Simulation summary

Calculations on Y4CuAg3Sn2 (Cm) with HISS yield a theoretical band-gap energy of 0.00 eV.
With mBEEF, we obtain for B2NP (P-4m2) a theoretical band-gap energy of 1.54 eV.
Calculations on BaSrPt2Ga2Sn4 (Amm2) with HSE12s yield a theoretical band-gap energy of 0.00 eV.
With PBEsol+DMFT, we obtain for HfTaNbC3 (P3m1) a theoretical band-gap energy of 0.00 eV.
With GGA-PBEsol, we obtain for HfTiCu (I4mm) (uniaxially strained by +3% along [100], zero transverse strain) a theoretical band-gap energy of 0.00 eV.
Calculations on HfNb2TaC4 (Pmmm) with HSE yield a theoretical band-gap energy of 0.00 eV.
With DFT-LDA, we obtain for half-Heusler ScPdSb ((001)-plane biaxial strain: +1.5%, cell clamped out of plane) a theoretical band-gap energy of 0.25 eV. In the lab, unstrained ScPdSb (F-43m) shows a band gap of 0.23 eV.
With r²SCAN, we obtain for HfZr2GeC4 (P3m1) a theoretical band-gap energy of 0.95 eV.
Calculations on GaAlBAs3 (P3m1) with LC-ωPBE yield a theoretical band-gap energy of 5.84 eV.
With HSE, we obtain for ZrPdGe (F-43m) (fixed TiPdGe cell) a theoretical band-gap energy of 1.03 eV.
With HSE, we obtain for SnGeSTe (R3m) ((0001)-plane biaxial strain: +2.4%, cell clamped out of plane) (remark: doubtful: the k-points may have missed a band edge, or a crossing of bands) a theoretical band-gap energy of 0.50 eV.
Calculations on Hf2GaSb3 (P-4m2) (under 6 GPa pressure) with HISS yield a theoretical band-gap energy of 0.00 eV.
Calculations on NaCaAs (F-43m) with GW (G₀W₀@PBE) yield a theoretical band-gap energy of 2.43 eV.
With HSE, we obtain for W2NbB2 (P4/mbm) a theoretical band-gap energy of 0.00 eV.
With revTPSS, we obtain for HfZrSnSe6 (P312) ((0001)-plane biaxial strain: -1.5%, cell clamped out of plane) (remark: doubtful: the gap is so narrow that the bands may be crossed or inverted) a theoretical band-gap energy of 0.02 eV.
Calculations on AgAu2TeSe3I (Cm) (fixed AgAu2TeSe3Br cell) with vdW-DF-cx yield a theoretical band-gap energy of 0.58 eV.